r²SCAN run on orthorhombic Mg3Hf3Cu3ZnIn2 (Imm2) finished: volume = 17.8 Å³ per atom
r²SCAN run on orthorhombic BaSI (Immm) finished: volume = 39.8 Å³ per atom
mBEEF run on tetragonal KLaHf2O6 (P4/mmm) finished: volume = 13.7 Å³ per atom
PET-MAD-S 1.6 (machine-learned potential) run on Ta2Zr5 (I4/mmm) finished: volume = 21.9 Å³ per atom
r²SCAN run on orthorhombic Ga3In2As4Sb (Imm2) finished: volume = 26.2 Å³ per atom
SCAN+rVV10 run on monoclinic ZrSe3 (P21/m), -3% (001) biaxial strain finished: volume = 23.0 Å³ per atom [observed: unstrained ZrSe3 (P21/m): volume 23.89 Å³/atom (diffraction)]
r²SCAN run on FeGa2Te4 (P-42m) (remark: not the ground state) finished: volume = 30.7 Å³ per atom
GAM run on tetragonal Hf3GeO8 (I-42m) finished: volume = 11.1 Å³ per atom
r²SCAN+SOC run on monoclinic TaMo5 (P2/m) finished: volume = 16.0 Å³ per atom
HSE06 run on hexagonal Zr2Zn2GaGe (P-6m2) finished: volume = 17.1 Å³ per atom
rev-vdW-DF2 run on bcc SeF6 (Im-3m) (remark: doubtful: two programs disagree under rev-vdW-DF2) finished: volume = 16.2 Å³ per atom
HSE06 run on SrYZn (I4/mmm) finished: volume = 33.2 Å³ per atom
MACE-MPA-0 (machine-learned potential) run on monoclinic SnHg2TeSSe (P21), pressure: 2 GPa finished: volume = 25.9 Å³ per atom
MS0 run on Cs2Li4Br3Cl3 (I222) finished: volume = 27.5 Å³ per atom
GGA-PBEsol run on tetragonal CoNi2 (I4/mmm), -0.5% (001) biaxial strain finished: volume = 10.3 Å³ per atom
GGA-PBEsol run on tetragonal HfZrZn2Cu2Al2 (P-4m2) finished: volume = 15.2 Å³ per atom
MACE-MPA-0 (machine-learned potential) run on RuPd5 (P-62m) finished: volume = 15.1 Å³ per atom
BEEF-vdW run on rhombohedral Al5P3Sb2 (R3m) finished: volume = 24.4 Å³ per atom
PET-OMat-S+D3(BJ) (machine-learned potential) run on orthorhombic ScSCl (Pmmn) finished: volume = 22.7 Å³ per atom
HISS run on rhombohedral Pb3ZnS2Se2 (R3m) finished: volume = 26.2 Å³ per atom
PET-OMat-S (machine-learned potential) run on tetragonal CuCoPd2As2 (P-4m2) finished: volume = 14.6 Å³ per atom
LDA run on MgRuNiAl (F-43m) finished: volume = 12.8 Å³ per atom
r²SCAN run on tetragonal zircon BiVO4 (I41/amd), +1.6% (001) biaxial strain finished: volume = 14.6 Å³ per atom [observed: unstrained BiVO4 (I41/amd): volume 14.63 Å³/atom (diffraction)]
PET-OMAD-S+D3(BJ) (machine-learned potential) run on monoclinic Ca2CdIBr5 (Cm), uniaxially strained by +2.4% along [010] finished: volume = 30.0 Å³ per atom